crystal, space group, system, theory, result, experimental value
SrTi2O5, "Cmcm, no. 63", -, TASK, computed excess of the least direct gap over the band gap in TASK 0.01 eV, -
BaNbO3, "P23, no. 195", (111) surface plane, r2SCAN meta-GGA, surface energy 0.94 J/m2, -
HfZrN2, R-3m, -, r2SCAN meta-GGA, logarithmic mean energy of the phonons that couple in r2SCAN 25.8 meV; London penetration depth without defects 34 nm; coherence length without defects in r2SCAN 52 nm; spread of the superconducting gap over the Fermi surface in r2SCAN 48 %; product of λ and the phonons' mean square energy in r2SCAN 1161 meV², -
ordered CdTe0.875Se0.125, "F-43m, no. 216", -, DD-r²SCANH with spin-orbit coupling, computed band gap 1.41 eV, -
Ba3MgAu3, "C2/m, no. 12", -, r2SCAN meta-GGA, net moment 0.00 μB/atom, -
BaCu2GeO4, I41/acd, -, r²SCAN+U, density 5.19 g/cm³; energy above competing phases 110 meV/atom, -
cubic antiperovskite Mg3SbN, -, -, r2SCAN meta-GGA, net moment 0.00 μB/atom, -
Ti2Nb2W3Si4N13, "P3m1, no. 156", "wavelength: 555, thickness: 200", DFT (PBEsol), least plasma energy over polarisations 0.00 eV; ratio of the second-greatest to the greatest of the three principal plasma energies 1; width of the clear window above the lowest plasmon 0.00 eV; reflectance at 555 nm 17 %; plasmonic quality −ε1/ε2 at 555 nm 0.00; lightness L* 50, -
La3Si6N11, "P4bm, no. 100", -, "PBEsol, at 300 K with vibrations", volume at 300 K with vibrations by PBEsol 12.62 Å³ per atom, "volume 12.59 Å³/atom (293 K, diffraction)"
ScZr4NbN6, "C2/m, no. 12", -, DFT (PBEsol), net moment 0.00 μB/atom, -
DyCu2BS4, "P3121, no. 152", -, r2SCAN meta-GGA, bulk modulus 92 GPa, -
rhombohedral tin telluride, -, -, r²SCAN+rVV10, density 6.40 g/cm³; energy above competing phases -40 meV/atom; cohesive energy 3.27 eV/atom, "SnTe (Fm-3m): cohesive energy 568 kJ/mol (heats of formation); SnTe (cubic, Fm-3m): density 6.445 g/cm³ (298 K)"
AlTaSiO6, "P42nm, no. 102", -, HSE06 hybrid DFT, computed band gap 4.16 eV, -
CuNbO3F, "P-1, no. 2", -, r²SCAN+U, density 4.95 g/cm³; energy above competing phases 13 meV/atom, -
boron oxide, "Cmcm, no. 63", -, r2SCAN meta-GGA, bulk modulus 51 GPa, B2O3 (amorphous): bulk modulus 13 GPa (adiabatic)
Fe2P-type Mn2P, P-62m, -, r2SCAN meta-GGA, volume 12.4 Å³/atom, volume 12.26 Å³/atom (diffraction)